{"formula": "Ag2CuS2", "sg": "P2_1/c, #14", "case": "at 16 GPa", "xc": "DFT-HSE06", "DOS within ~0.2 eV of EF [states/eV per atom]": 0.188}
{"formula": "CoSiTi", "sg": "Pnma, #62", "case": "under uniaxial strain of +2% in the [100] direction", "xc": "DFT-PBEsol", "mean atomic volume [Å³ per atom]": 13}
{"formula": "silicon diselenide (SiSe2)", "sg": "P-3m1, #164", "xc": "r2SCAN+D4", "median energy of optical transitions [eV]": 5.496}
{"formula": "LuCoGa5", "sg": "P4/mmm", "xc": "DFT (LDA)", "DOS within ~0.2 eV of EF [states/eV per atom]": 0.293}
{"formula": "CdHgSe4Zn2", "sg": "I-42m, #121", "xc": "DFT-PBEsol", "Debye temperature from elastic constants [K]": 206.4}
{"formula": "MgCoPtIn", "sg": "P4/mmm", "xc": "SevenNet-0 (machine-learned potential)", "E_form [eV per atom]": -0.3}
{"formula": "Co2Ge4Hf3", "sg": "C2/m, #12", "xc": "DFT-PBEsol", "mean atomic volume [Å³ per atom]": 16}
{"formula": "C4H11NO2", "sg": "P2_1/c, #14", "case": "at 3 GPa", "xc": "HSE06+D3(BJ)", "calculated min. direct gap [eV]": 7.202, "harmonic mean of the directional hole effective masses [m₀]": 1.260}
{"formula": "Au2Ga", "sg": "Fm-3m", "xc": "DFT-PBEsol", "lowest optical phonon frequency at Γ (imaginary shown as negative) [1/cm]": 94.81}
{"formula": "Co5Ir", "sg": "P4/mmm, #123", "xc": "DFT-r2SCAN", "net spin moment [μB per atom]": 1.7}
{"formula": "C4Te6", "sg": "P2_1/c, #14", "xc": "HSE06+D3(BJ)", "average electron effective mass [m₀]": 0.65}
{"formula": "BiPdRh", "sg": "P4/nmm, #129", "xc": "r2SCAN+rVV10", "mean atomic volume [Å³ per atom]": 19}
{"formula": "B3Ga2N3P2", "sg": "I-4m2, #119", "case": "at 9 GPa", "xc": "DFT-PBEsol", "remark": "doubtful", "DOS within ~0.2 eV of EF [states/eV per atom]": 0.236}
{"formula": "Ag5In4Ni", "sg": "C2/m, #12", "case": "(001) in-plane biaxial strain of +2.4%", "xc": "PET-OMat-S (machine-learned potential)", "elastic strain energy [meV per atom]": 5.888, "mean in-plane stress σ∥ (positive = tensile) [GPa]": 1.802}
{"formula": "FeZn12", "sg": "Im-3, #204", "xc": "DFT-r2SCAN", "DOS within ~0.4 eV of EF [states/eV per atom]": 0.336, "electron spin polarization in an energy window around EF [%]": -6.13, "maximum local spin moment [Bohr magnetons]": 2.587}
{"formula": "Ne", "sg": "Fm-3m", "xc": "DFT-r2SCAN", "calculated bandgap [eV]": 13.1, "lab value": "Ne (Fm-3m): band gap = 21.58 eV (at an unstated temperature, by optical transmission, on a film)"}
{"formula": "R-niobium pentoxide", "case": "(010) in-plane biaxial strain of -2%", "xc": "MACE-MPA-0+D3(BJ) (machine-learned potential)", "elastic strain energy [meV per atom]": 9.185, "mean in-plane stress σ∥ (positive = tensile) [GPa]": -5.274}
{"formula": "In2NZr6", "sg": "P4/mmm, #123", "case": "under uniaxial strain of -1% in the [110] direction", "xc": "DFT-PBEsol", "mean atomic volume [Å³ per atom]": 19}
{"formula": "FeMn2PtNi4", "sg": "Pmmm", "xc": "PBEsol+SOC", "remark": "not the ground state", "net spin moment [μB per atom]": 1.5}
{"formula": "Cu3FS3Te", "sg": "R3m, #160", "xc": "DFT-r2SCAN", "remark": "without LO-TO splitting", "highest Γ-point phonon frequency [1/cm]": 360}
{"formula": "Co2Lu2O3Se2", "sg": "I4/mmm, #139", "xc": "DFT-PBEsol", "remark": "not the ground state; without LO-TO splitting", "highest Γ-point phonon frequency [1/cm]": 560}
{"formula": "CdGeRb4SnZn", "sg": "Cm, #8", "case": "ordered Cm structure with 67% unlike-atom pairs", "xc": "PET-OMat-S (machine-learned potential)", "energy relative to the Cm ordering with 100% unlike pairs [meV per atom]": 1.263}
{"formula": "Mg2O8SrTa2", "sg": "R3m, #160", "xc": "r2SCAN-L", "remark": "doubtful", "harmonic mean of the directional hole effective masses [m₀]": 3.191}
{"formula": "C10H5Cl2NO2", "sg": "P-1, #2", "case": "at 1 GPa", "xc": "rVV10", "mean atomic volume [Å³ per atom]": 11, "lab value": "C10H5Cl2NO2 (P-1) at ambient pressure: volume = 11.82 Å³/atom (173 K, diffraction)"}